Calculated properties

With r2SCAN, we obtain for Pd5 Pt1 Ti2 [Pbam, orthorhombic] an imaginary dielectric function ε2 (interband only) at 0.5 eV of 8.3, an imaginary dielectric function ε2 (interband only) at 0.75 eV of 16, an imaginary dielectric function ε2 (interband only) at 1 eV of 26, an imaginary dielectric function ε2 (interband only) at 1.25 eV of 42, an imaginary dielectric function ε2 (interband only) at 1.5 eV of 50 and an imaginary dielectric function ε2 (interband only) at 2 eV of 54.

Calculations on Cu(SCN)2 (copper(II) thiocyanate) [P-1, triclinic] with r2SCAN+rVV10 yield a largest sphere-integrated spin magnetic moment of 0.48 μB. In experiments on Cu(SCN)2 (P-1), the ordered moment is 0.3 μB (for Cu, at 1.4 K, by neutron diffraction, on a powder).

With r2SCAN+rVV10, we obtain for C13H20O4 [C2, monoclinic] a hole effective mass along a of 4.0 mₑ and a mh* (∥ b) of 5.9 mₑ.

Calculations on Ca1 Ir1 Sn1 [Pnma, orthorhombic] with r2SCAN yield an Ir–Sn nearest-neighbor distance of 2.68 Å and a Ca–Ir nearest-neighbor distance of 3.02 Å.